Bi$_{2}$TeSI$_{2}$ (Pmn2$_{1}$) | HSE06+D3 | formation energy per atom: -0.40 eV atom⁻¹
V2AlC MAX phase (P63/mmc) | r2SCAN meta-GGA | formation energy per atom: -0.59 eV atom⁻¹; vs measured: formation enthalpy = -188 kJ/mol, or -0.488 eV per atom (give or take 0.037, at 298 K, from a reaction's equilibrium temperature)